{"formula": "GeAs2O7", "sg": "C2", "xc": "r²SCAN+rVV10, averaged at 300 K", "mean hole effective mass mh* [m₀]": 2.53}
{"formula": "VMoC", "sg": "P31m", "xc": "r²SCAN", "modulus of rigidity (G) [GPa]": 146, "Young's modulus (Y) [GPa]": 375}
{"formula": "Zr3Os2Hg2", "sg": "R3", "xc": "r²SCAN", "D_calc [g/cc]": 13.07, "energy relative to competing phases [meV per atom]": 177, "cohesive energy [eV per atom]": 5.11, "total DOS at the Fermi energy [per eV per atom]": 0.44}
{"formula": "Cu3NiTe4", "sg": "I-42m", "xc": "r²SCAN+rVV10", "formation enthalpy [eV per atom]": -0.04}
{"formula": "Sr2Ni9B", "sg": "P6/mmm", "xc": "r²SCAN", "K0 [GPa]": 130}
{"formula": "HfGe2", "sg": "Cmcm", "case": "(021) surface", "xc": "r²SCAN", "remark": "on (021), next to Ge and Hf", "r2SCAN H2* dissociation barrier [eV]": 0.41, "r2SCAN H2(g) dissociative chemisorption barrier [eV]": 0.32, "dissociative chemisorption energy of H2 with fragments on neighbouring sites at the r²SCAN level [eV]": -0.12, "energy of the H2 dissociation transition state with the r2SCAN functional [eV]": 0.32}
{"formula": "Li2SrRuSi", "sg": "P4/nmm", "xc": "r²SCAN", "K0 [GPa]": 28}
{"formula": "Ag12Cu4SbBr15", "sg": "Fmm2", "case": "(100)-oriented surface", "xc": "r²SCAN", "remark": "may be polar", "surface energy per unit area [J/m^2]": 0.04}
{"formula": "chalcopyrite CuFeS2", "xc": "r²SCAN", "average volume per atom [A^3/atom]": 17.9, "experimental value": "volume = 18.22 Å³/atom (diffraction)"}
{"formula": "Y6Ge2SiS14", "sg": "P3", "xc": "r²SCAN", "average volume per atom [A^3/atom]": 21.2}
{"formula": "Ag3InSb2S6", "sg": "R3", "xc": "HSE06", "calculated Eg (direct) [eV]": 2.05}
{"formula": "CaYNiGa3", "sg": "Cm", "xc": "r²SCAN", "D_calc [g/cc]": 5.67, "energy relative to competing phases [meV per atom]": 53, "cohesive energy [eV per atom]": 3.83, "total DOS at the Fermi energy [per eV per atom]": 0.53}
{"formula": "Lu2Sc4WN8", "sg": "Imm2", "xc": "r²SCAN", "average volume per atom [A^3/atom]": 12.4}
{"formula": "AgMgZnF5", "sg": "C2/c", "xc": "HSE06", "calculated electronic band gap [eV]": 4.18}
{"formula": "Sr2IrGa3", "sg": "P-6m2", "case": "(0001) surface", "xc": "r²SCAN", "remark": "on the Sr side of (0001), C next to Sr, H to Ir and Sr", "r2SCAN CH4(g) dissociative chemisorption barrier [eV]": 0.87, "energy of the CH4 dissociation transition state with the r2SCAN functional [eV]": 0.87, "dissociative chemisorption energy of CH4 with fragments on neighbouring sites at the r²SCAN level [eV]": -0.37}
{"formula": "Na5Fe6O12", "sg": "P-1", "xc": "r²SCAN+U+rVV10", "remark": "the magnetic order is undecided", "highest magnetic moment on any atom [μ_B]": 4.02, "saturation magnetization [T]": 0.42, "modulus of the electron spin polarization P(EF) [%]": 100, "ferromagnetic stabilization energy relative to the lowest competing magnetic order [meV per magnetic atom]": -4}